Computed values

| formula | symmetry | system | functional | remark | result | observed |
|---|---|---|---|---|---|---|
| monoclinic ordered Ge0.5SiSn0.5C | Cm, No. 8 | (100) plane strained biaxially by +1.5% | GGA-PBE | - | V/N 15.9 Å³/atom | - |
| trigonal Al3B5N8 | P3m1, No. 156 | - | LDA | - | electronic density of states near the Fermi level (within about 0.4 eV) 0.178 states/eV per atom | - |
| trigonal Hg6S5Te | P3m1, No. 156 | - | Stillinger-Weber (force field) | - | V/N 26.3 Å³/atom | - |
| orthorhombic palladium monosilicide | - | - | GGA-PBE | - | V/N 15.0 Å³/atom | volume = 14.51 Å³/atom (diffraction) |
| Bi2Te3-type diindium tritelluride | - | (0001) plane strained biaxially by +1.2% | r2SCAN+D3(BJ) | - | electronic density of states near the Fermi level (within about 0.2 eV) 0.227 states/eV per atom | - |
| hcp Mg | P63/mmc | -1% biaxial strain in the (0001) plane | EAM (force field) | - | strain energy 1.247 meV per atom; average of the two in-plane principal stresses (tension taken as positive) -0.874 GPa | - |
| Y2FeAlO6 | Fm-3m | at 20 GPa | GGA-PBE | - | lattice parameter along the a axis 7.246 Å; crystallographic density Dx 6.227 g/cm^3; ⟨dNN⟩ 1.954 Å | - |
| AsNbSe4 | - | freestanding sheet, same cell size and shape as AsNbS4 | GGA-PBEsol | - | electronic density of states near the Fermi level (within about 0.2 eV) 0.284 states/eV per atom | - |
| Zn6SSe5 | C2/m | - | GGA-PBE | - | formation energy per atom -0.41 eV per atom | - |
| Ti3W3Al2C4 | P3m1 | - | GGA-PBE | doubtful: it includes the strain energy of another functional's geometry | formation energy per atom -0.45 eV per atom | - |
| delta-tungsten mononitride | P-6m2, No. 187 | - | r²SCAN | without LO-TO splitting | ω_max(Γ) 480 cm^-1 | - |
| Al3As2Sb | P3m1 | - | r²SCAN | - | V/N 25.0 Å³/atom | - |
| orthorhombic ordered In0.5Ga0.5S0.5Te0.5 | Pmn2_1, No. 31 | -3% strain applied along the [100] axis | PET-OMAD-S (machine-learned potential) | - | V/N 25.1 Å³/atom | - |
| cubic sodium manganese fluoride Na2MnF6 | Fm-3m, No. 225 | - | GGA-PBEsol | - | V/N 12.5 Å³/atom | - |
| L10 TiGa | P4/mmm | +1.2% biaxial strain in the (001) plane | r²SCAN | - | V/N 15.6 Å³/atom | - |
| cubic intermetallic YGa3 | Pm-3m, No. 221 | pressure: 10 GPa | GGA-PBE | without LO-TO splitting | ω_max(Γ) 242 cm^-1 | - |
| AgSn3 | Pm-3m | +4.5% shear strain between [001] and [110] | GGA-PBE | doubtful | electronic density of states near the Fermi level (within about 0.2 eV) 0.396 states/eV per atom; strain energy 2.471 meV per atom | - |
| YAlO3 | R-3c | at 4 GPa | mBJ | - | calculated band-gap energy 6.14 eV | - |
| tetragonal sodium lanthanum vanadium oxide NaLaVO4 | I4mm, No. 107 | - | vdW-DF-C09 | - | electronic density of states near the Fermi level (within about 0.2 eV) 0.493 states/eV per atom; spin polarisation near the Fermi level 86.34 %; highest spin magnetic moment among all atomic sites 0.663 μB | - |
| GaAlB2Sb4 | Pmm2 | - | rev-vdW-DF2 | - | crystallographic density Dx 5.278 g/cm^3; ⟨dNN⟩ 2.508 Å; lattice parameter along the a axis 3.697 Å; lattice parameter b 5.362 Å; c lattice constant 9.606 Å; mean distance d_avg of the 3 nearest atoms from the Sb site 2.559 Å | - |
| rhombohedral zinc zirconate (ZnZrO3) | R3c, No. 161 | - | PBE0@PBE | - | calculated band-gap energy 6.38 eV | - |
| CoNiCu2 | Pmm2 | +2% uniaxial strain along [100] | GGA-PBE | - | lattice parameter along the a axis 2.565 Å; lattice parameter b 3.498 Å; c lattice constant 10.19 Å; crystallographic density Dx 8.889 g/cm^3; ⟨dNN⟩ 2.485 Å; shortest Cu–neighbor distance in the first coordination shell 2.508 Å | - |
| trigonal WTaSe3Te | P3m1, No. 156 | - | PBE+D3(BJ) | - | calculated band-gap energy 0.00 eV | - |
| orthorhombic ordered Mg0.5Cd0.5S0.75Se0.25 | Cmmm, No. 65 | (010) plane strained biaxially by -1% | r²SCAN | - | calculated Eg^dir 0.559 eV | - |
| VMoS4 | - | sheet, on the lattice of NbMoS4 | GGA-PBEsol | - | ⟨dNN⟩ 2.371 Å; thickness excluding van der Waals radii 2.985 Å; mean distance d_avg of the 6 nearest atoms from the V site 2.364 Å | - |
| monoclinic ZrGeSi2O8 | Pm, No. 6 | - | MACE-MPA-0 (machine-learned potential) | - | Voigt–Reuss–Hill shear modulus 136.3 GPa; Hill-averaged Young's modulus 341.7 GPa | - |
| trigonal GeGa2Sb2Te7 | P3m1, No. 156 | - | LDA | - | electronic density of states near the Fermi level (within about 0.4 eV) 0.381 states/eV per atom | - |
| tetragonal tantalum phosphide (TaP) | I4_1md, No. 109 | - | GGA-PBEsol | - | V/N 15.5 Å³/atom | - |
| tetragonal lanthanum yttrium scandium oxide LaYSc2O6 | P4/mmm, No. 123 | - | HSEsol | - | calculated band-gap energy 3.89 eV | - |
| monoclinic intermetallic Ag2PdSn | Pm, No. 6 | +0.8% strain applied along the [100] axis | GGA-PBEsol | - | electronic density of states near the Fermi level (within about 0.2 eV) 0.356 states/eV per atom; strain energy 0.257 meV per atom; longitudinal stress in uniaxial tension (+) or compression (−) 0.667 GPa | - |
| C49 titanium disilicide | Cmcm, No. 63 | +3% [100]/[010] shear strain | r²SCAN | - | calculated band-gap energy 0.00 eV | unstrained TiSi2 (C49, Cmcm): band gap = 0 eV (metallic, no gap) |
| Li2Ga2SSe3 | P3m1 | - | PBE+D3(BJ) | - | lowest Γ-point phonon frequency excluding acoustic modes (imaginary reported as negative) -119.4 cm^-1 | - |